Calculated properties

1. tetragonal Ni<sub>2</sub>PdPt (space group I4/mmm, No. 139): DFT-PBE cell volume per atom 13 Å³/atom
2. BiReO4 (space group Cmcm): DFT-PBE cell volume per atom 14 Å³/atom; vs experiment: volume = 13.20 Å³/atom (diffraction)
3. Ca3Pd4As4 (space group Pmmm): DFT-r2SCAN cell volume per atom 20 Å³/atom
4. monoclinic AlSe<sub>2</sub>Tl (space group C2/c, No. 15): DFT-PBE cell volume per atom 30 Å³/atom
5. hexagonal Br<sub>6</sub>MnRbW (space group P-6m2, No. 187): r2SCAN+U+rVV10 cell volume per atom 34 Å³/atom
6. cubic Br<sub>6</sub>CrCs<sub>2</sub>Na (space group Fm-3m, No. 225): DFT-PBE cell volume per atom 34 Å³/atom
7. orthorhombic FeGa<sub>4</sub>Mo (space group F222, No. 22): DFT-r2SCAN cell volume per atom 15 Å³/atom
8. monoclinic HfMn<sub>4</sub>Rh<sub>6</sub>Ti (space group C2/m, No. 12): DFT-r2SCAN cell volume per atom 15 Å³/atom
9. tetragonal As<sub>2</sub>Re<sub>2</sub>Si (space group P-4c2, No. 116): r2SCAN+rVV10 cell volume per atom 15 Å³/atom
10. monoclinic F<sub>6</sub>K<sub>2</sub>Sn (space group P2<sub>1</sub>/c, No. 14): DFT-r2SCAN cell volume per atom 20 Å³/atom
11. tetragonal Cr<sub>2</sub>O<sub>6</sub>Si (space group P4<sub>2</sub>/mnm, No. 136): DFT-r2SCAN cell volume per atom 9 Å³/atom
12. monoclinic Ir<sub>2</sub>Si<sub>4</sub>U<sub>3</sub> (space group C2/m, No. 12): DFT-r2SCAN cell volume per atom 19 Å³/atom
13. YbOsB2 (space group Pnma): DFT-r2SCAN cell volume per atom 12 Å³/atom
14. Cs2Pd3Te4 (space group Fmmm): DFT-r2SCAN cell volume per atom 35 Å³/atom
15. tetragonal EuIrSb (space group I4<sub>1</sub>md, No. 109): DFT-r2SCAN cell volume per atom 25 Å³/atom
16. orthorhombic LaSn (space group Cmcm, No. 63): DFT-PBE cell volume per atom 32 Å³/atom
17. TiFeCo3Ge2 (space group R3m): DFT-r2SCAN cell volume per atom 13 Å³/atom
18. orthorhombic Ag<sub>2</sub>Cs<sub>2</sub>Te<sub>4</sub>Zr (space group C222, No. 21): DFT-r2SCAN cell volume per atom 38 Å³/atom; vs experiment: volume = 35.74 Å³/atom (diffraction)
19. Sc2Se2S (space group C2/m): DFT-HSE06 cell volume per atom 24 Å³/atom
20. trigonal Au<sub>3</sub>Ba<sub>8</sub>Sr<sub>4</sub> (space group P-3m1, No. 164): DFT-r2SCAN cell volume per atom 55 Å³/atom
21. EuPb<sub>2</sub>P<sub>2</sub> (space group P6<sub>3</sub>/mmc): r2SCAN+rVV10 cell volume per atom 30 Å³/atom
22. monoclinic CuF<sub>6</sub>Mn<sub>2</sub> (space group C2, No. 5): DFT-r2SCAN cell volume per atom 12 Å³/atom
23. monoclinic O<sub>7</sub>PbS<sub>2</sub> (space group C2, No. 5): r2SCANh cell volume per atom 16 Å³/atom
24. monoclinic Cs<sub>2</sub>F<sub>5</sub>O<sub>2</sub>Pa (space group C2/c, No. 15): r2SCAN+rVV10 cell volume per atom 18 Å³/atom
25. YNiGe2 (space group Immm): DFT-r2SCAN cell volume per atom 18 Å³/atom
26. Ni11Fe4S16 (space group I-42m): DFT-r2SCAN cell volume per atom 17 Å³/atom
27. tetragonal I<sub>2</sub>Mg (space group I-42d, No. 122): r2SCAN+rVV10 cell volume per atom 40 Å³/atom; vs experiment: I2Mg (P-3m1): volume = 34.18 Å³/atom (150 K, diffraction)
28. tetragonal Cu<sub>3</sub>HgS<sub>3</sub> (space group P-4m2, No. 115), treated as non-magnetic: DFT-r2SCAN cell volume per atom 18 Å³/atom
29. cubic Cl<sub>6</sub>Cs<sub>2</sub>Fe (space group Fm-3m, No. 225): r2SCAN+U+rVV10 cell volume per atom 28 Å³/atom
30. tetragonal BaCrI<sub>4</sub> (space group I4<sub>1</sub>md, No. 109): DFT-PBE cell volume per atom 47 Å³/atom
31. orthorhombic BTaW (space group Cmcm, No. 63): DFT-PBE cell volume per atom 13 Å³/atom
32. tetragonal CoCsF<sub>4</sub> (space group P4/mmm, No. 123): r2SCAN+U cell volume per atom 16 Å³/atom; vs experiment: CoCsF4 (I-4c2): volume = 16.69 Å³/atom (diffraction)